triclinic CuWO4 (P-1), +1.2% biaxial strain in the (001) plane; PET-OMat-S (machine-learned potential); V/N 12.0 Å³/atom; vs experiment: unstrained CuWO4 (P-1): volume = 11.10 Å³/atom (diffraction)
Pt7Sb (Fm-3m); PET-OMat-S (machine-learned potential); V/N 16.2 Å³/atom
Sn7Ge4C (P3m1); PET-OMat-S (machine-learned potential); V/N 29.2 Å³/atom
HfTiZr2O2 (P1), under an applied pressure of 3 GPa; GGA-PBEsol; V/N 14.4 Å³/atom
BaPd2As2 (P4/mmm), at 3 GPa; optPBE-vdW; V/N 21.7 Å³/atom
stannite-type Cu2CdSnTe4; CHGNet 0.3.0 (machine-learned potential); V/N 31.2 Å³/atom
Rh3Cd2In (P4/mmm); HSE; V/N 16.3 Å³/atom
1T-TaS2 (P-3m1), +2% uniaxial strain along [11-20]; rev-vdW-DF2; V/N 19.3 Å³/atom; vs experiment: unstrained TaS2 (Fmm2): volume = 35.06 Å³/atom (diffraction)
NaBeAs (P63/mmc), +2% biaxial strain in the (10-10) plane; r²SCAN; V/N 19.3 Å³/atom; vs experiment: unstrained NaBeAs (P63/mmc): volume = 18.85 Å³/atom (diffraction)
SbAl3N4 (Cm); GGA-PBEsol; V/N 14.2 Å³/atom
LaY2ScP4 (Imma); GGA-PBEsol; V/N 22.3 Å³/atom
La2Mo4O15 (P21/c), under biaxial strain of +1% in the (001) plane; r²SCAN; V/N 14.9 Å³/atom
TiNbGe2Si2 (C2), [010] axis strained uniaxially by -2.4%; PET-OMAD-S (machine-learned potential); V/N 14.6 Å³/atom
GdCoPb5 (P4/mmm); GGA-PBEsol; V/N 25.4 Å³/atom
Mg3La4Ge (P4/mmm), under biaxial strain of +0.5% in the (110) plane; PET-OMAD-S (machine-learned potential); V/N 28.8 Å³/atom
ZrTi2S (Cmcm); BEEF-vdW; V/N 16.5 Å³/atom
GaSc2B2P4N (Imm2); PET-MAD-S 1.6 (machine-learned potential); V/N 16.4 Å³/atom
Ir3AgCu2 (P3m1), under biaxial strain of -0.5% in the (10-10) plane; r²SCAN; V/N 13.9 Å³/atom
Sn3MgS4 (Pm-3m); PET-OMat-S (machine-learned potential); V/N 23.6 Å³/atom
CdS (P63mc); PET-OMat-S (machine-learned potential); V/N 26.2 Å³/atom; vs experiment: CdS (F-43m): volume = 24.81 Å³/atom (diffraction)
C10H14MgN4O8 (P-1), under biaxial strain of -1.5% in the (001) plane; r²SCAN+D3(BJ); V/N 8.9 Å³/atom; vs experiment: unstrained C10H14MgN4O8 (P-1): volume = 9.69 Å³/atom (293 K, diffraction)
Co2Pd4Ni3 (C2/m); GGA-PBEsol; V/N 12.4 Å³/atom
Na2MnF6 (P-31m), spins ferromagnetic; r²SCAN+rVV10; V/N 12.0 Å³/atom
AlMo5 (Cmmm); GGA-PBEsol; V/N 15.2 Å³/atom